HfTiSi in P4/nmm, under uniaxial strain of +2.4% in the [110] direction by HSE06 hybrid DFT => density of states N(E) averaged over approximately E_F ± 0.2 eV 0.565 states/eV per atom, E(ε) − E(0) 5.986 meV per atom, uniaxial stress (tension positive) 4.803 GPa
Cs3AgTe in P6_3/m, under uniaxial strain of -0.5% in the [0001] direction by HSE06 hybrid DFT => V/N 50 Å3/atom
H2InI3Br2 in P1 by rVV10 => bulk modulus K 9 GPa
Li4RaSb2 in R-3m by HSEsol => V/N 25 Å3/atom
YCu2Al3 in P6/mmm by DFT (PBEsol) (remark: without LO-TO splitting) => highest-frequency Γ mode without LO–TO splitting 472 1/cm
Ru3Al2Si in Cmmm by r2SCAN meta-GGA => density of states N(E) averaged over approximately E_F ± 0.2 eV 0.560 states/eV per atom
B2 potassium hydride, (001) biaxial strain, ε_∥ = +2.4%, ε_⊥ = 0 by r2SCAN+D4 => wavenumber of the lowest-lying optical phonon at the Brillouin zone centre (negative if imaginary) 402.5 1/cm, mean clamped-ion dielectric constant 2.873, static refractive index n(0) averaged over directions 1.695, extraordinary minus ordinary refractive index -0.008 [experiment: unstrained KH (Fm-3m): refractive index 1.453 (at 589 nm, 298 K)]
GeC2O4 in C2/c by mBJ => calculated electronic band gap 3.8 eV
InAl4As2Sb3 in Cm by DFT (PBEsol) (remark: doubtful) => conduction-band effective mass 0.25 m₀
Cs2RbBi3Te2SSe3 in P1 by DD-RSH-CAM => calculated electronic band gap 1.7 eV
Zn3S2Te in I-4m2, -1.5% uniaxial strain along [001] by DFT (PBEsol) => wavenumber of the lowest-lying optical phonon at the Brillouin zone centre (negative if imaginary) 61.92 1/cm, isotropic average of the lattice thermal conductivity tensor at 300 K 12.16 W m-1 K-1, lattice thermal conductivity κ_⊥ (normal to c) at 300 K 14.00 W m-1 K-1, directionally averaged lattice thermal conductivity at 300 K without isotope scattering 12.82 W m-1 K-1
zinc indium telluride (ZnIn2Te4) in R3m by r2SCAN+D3(BJ) (remark: without LO-TO splitting) => highest-frequency Γ mode without LO–TO splitting 195 1/cm [experiment: ZnIn2Te4 (I-4): highest zone-centre phonon 171 cm⁻¹ (far-infrared reflectivity)]
Zr4CN in Cmmm, -2% biaxial strain parallel to (010) by TM => density of states N(E) averaged over approximately E_F ± 0.2 eV 0.605 states/eV per atom, mean in-plane stress (negative in compression) -8.066 GPa
YAgSe2 in C2 by DFT (PBEsol) => bulk modulus K 60 GPa
GaAl3PSb3 in Cm by PBEsol+D3(BJ) => conduction-band effective mass 0.08 m₀
Pb3CdSSe3 in Imm2 by DFT-LDA (remark: doubtful: it includes the strain energy of another functional's geometry) => ΔH_f -0.5 eV atom⁻¹